First-principles data

Mg8Hg3MoSbTe11 (P1); HSE06 hybrid DFT; theoretical band gap 0.94 eV
B4AsP3 (P-43m); the study of doping limits (r2SCAN+rVV10, against HSE06's band edges); n-type doping limit below the conduction-band bottom -0.36 eV; p-type doping limit above the valence-band top -0.98 eV
Ta8W (P-31m); r2SCAN+rVV10; volume 17.6 Å³ per atom
Nb3Si2 (P4/mbm); r2SCAN meta-GGA; net magnetic moment 0.00 μB per atom
HoZnPO (P4/nmm); r2SCAN meta-GGA; bulk modulus 91 GPa
Ca3MgSnTe5 (P3m1); r2SCAN+rVV10; density 4.85 g/cm³; energy above competing phases 30 meV/atom; cohesive energy 3.83 eV/atom
Si4O5(PO4)2 (P1); r2SCAN+rVV10; formation energy -2.76 eV per atom
NaLi3GeO4 (I4_1/a); r2SCAN meta-GGA; volume 10.7 Å³ per atom [experiment: volume 10.90 Å³/atom (293 K, diffraction)]
NaSr4CuNi4Ga2Te4O24 (P-1); r2SCAN+U; density 5.28 g/cm³; energy above competing phases 53 meV/atom; states at Fermi level 0.02 per eV per atom
Ta2WMo2O14 (P-1); r2SCAN+rVV10; volume 13.9 Å³ per atom
MgMo2O5 (Cmcm), (110) surface; r2SCAN+U; adsorption energy of H on an anion -0.46 eV
FePt5I12 (I-4m2); r2SCAN+rVV10; largest atomic moment 3.50 μB; magnetisation 0.00 T; lead of parallel spins over the best other order -1 meV per magnetic atom
NiMo2O7 (P-3); r2SCAN+U+rVV10; shear modulus 41 GPa; Young's modulus 101 GPa
Hf3Pt2CuIn2Sb (I-4m2); r2SCAN meta-GGA; volume 20.8 Å³ per atom
Zn2InAsSe2 (Imm2); r2SCAN+rVV10; bulk modulus 63 GPa
NaInTe2 (I4/mcm); r2SCAN meta-GGA; net magnetic moment 0.00 μB per atom